Calculated properties

HSE06+BSE gives scheelite-type YVO₄ (uniaxial strain ε = +1% along [001]) a binding energy of the lowest direct exciton of 1.034 eV, an energy of the lowest bright exciton of 3.748 eV and a refractive index at 589 nm with excitons of 2.263. Experimentally, unstrained YVO4 (tetragonal, I41/amd) has a refractive index of 2.1 (single crystal, average index).
Hartree-Fock predicts that CdZnAlIn3O8 (R3m) (remark: doubtful: the cell is unstable against strain in DFT) has an elastic constant C44 of 27.46 GPa, a Poisson's ratio (Hill average) of 0.409, a longitudinal speed of sound in a polycrystal of 5.782 km/s, a transverse speed of sound in a polycrystal of 2.269 km/s and an elastic Debye temperature of 330.2 K.
rSCAN predicts that BaAl₂S₄ (#97) has a theoretical band gap of 4.18 eV. Experiment gives BaAl2S4 (cubic, Pa-3) a band gap of 4.1 eV.
DFT-HSE06 predicts that NiSe₆Br₂ (#2) has a theoretical smallest direct gap of 1.792 eV.
DFT-r2SCAN predicts that ordered In₀.₅Al₀.₅P (#156) (at 4 gigapascals) has a change in volume of -4.524 %.
DFT-PBEsol gives AuAg (R-3m) (remark: without LO-TO splitting) a highest zone-center phonon frequency of 173 cm-1.
WC gives YLuPdZnO₆ (#146) a volume of 11.6 Å³/atom.
PET-OMAD-S (machine-learned potential) predicts that ordered Mg₀.₂Cd₀.₈S (#119) has a lowest optical phonon at the zone centre (negative if imaginary) of 41.18 cm⁻¹.
DFT-PBEsol gives RbKSe (#129) a volume of 36.1 Å³/atom.
DFT-r2SCAN gives MgMoN₂ (#194) (+0.8% isotropic strain within the (112̄0) plane) a lowest optical phonon at the zone centre (negative if imaginary) of 119.2 cm⁻¹, a mean lattice thermal conductivity at 300 K of 48.66 W/(m K), a lattice thermal conductivity across the c axis at 300 K of 59.80 W/(m K), a lattice thermal conductivity along the c axis at 300 K of 26.38 W/(m K) and a mean lattice thermal conductivity at 300 K with a single isotope of each element of 58.37 W/(m K).
DFT-PBEsol predicts that fluorite CaF₂ (remark: without LO-TO splitting) has a highest zone-center phonon frequency of 320 cm-1. As measured, it has a highest zone-centre phonon of 323 cm⁻¹ (fluorite, single crystal, 300 K, Raman spectroscopy).
DFT-r2SCAN predicts that Cu₂HgZrSe₂Te₂ (#42) (+2% isotropic strain within the (100) plane) has a volume of 27.8 Å³/atom.
DFT-PBEsol gives ScHf₂N₃ (#71) (remark: without LO-TO splitting) a highest zone-center phonon frequency of 551 cm-1.
TM predicts that Cd₂HfSnO₆ (#146) (-3% isotropic strain within the (0001) plane) has an energy relative to the unstrained cell of 23.89 meV/atom and a mean in-plane stress, positive in tension of -10.01 GPa.
DFT-r2SCAN gives NaSbSe₂ (#166) ((112̄0)-plane biaxial strain: +1.5%, cell clamped out of plane) a lowest optical phonon at the zone centre (negative if imaginary) of 29.70 cm⁻¹.
DFT-HSE06 predicts that Cd₂NH (#166) (fixed Ca₂NH cell) has a theoretical band gap of 0.00 eV.
DFT-PBEsol predicts that ordered GaP₀.₆As₀.₄ (#8) has a theoretical smallest direct gap of 1.183 eV. Experimentally, GaP0.6As0.4 (alloy, F-43m) has a smallest direct gap of 2.16 eV (polycrystal, 1e+17 carriers per cm³, 300 K, electroreflectance).
optB86b-vdW predicts that BeCd₃Te₄ (#25) has a theoretical band gap of 0.96 eV.
SG4 gives Ta5Ru (Cmmm) a density of states within about 0.2 eV of the Fermi level of 0.789 states/eV per atom.
DFT-PBEsol predicts that Au₂ZnSiSe₂S₂ (#5) (fixed Ag₂ZnSiSe₂S₂ cell) has a lowest optical phonon at the zone centre (negative if imaginary) of -28.10 cm⁻¹.
DFT-HSE06 gives K₂PtC₂ (#164) a volume of 24.2 Å³/atom.
DFT (LDA) gives FeAu₇ (#225) (remark: not the ground state) a net magnetic moment of 0.37 μB/atom.
rVV10 predicts that PtCl₃I (#12) (remark: doubtful) has a hole mass (harmonic mean over directions) of 1.548 m_e.
HSEsol predicts that anti-ThCr2Si2-type Er2BiO2 (I4/mmm) has a volume of 19.2 Å³/atom.